Crystal & Space group & Case & Method & Remark & Volume [Å³/atom] & observed \\
\hline
B2 AuMg & Pm-3m & +1.5% biaxial strain in the (001) plane & MACE-MPA-0 (machine-learned potential) & - & 18 & unstrained AuMg (Pm-3m): volume = 17.48 Å³/atom (diffraction) \\
Sc2CrN3 & C2/m & - & PBE0 & doubtful: the cell isn't fully relaxed & 11 & - \\
10H-SiC & P3m1 & at 12 GPa & HSE06 hybrid DFT & - & 10 & SiC (P3m1) at ambient pressure: volume = 10.34 Å³/atom (diffraction) \\
Ag2HgSnSe3S & Cm & - & HSE06 hybrid DFT & - & 27 & - \\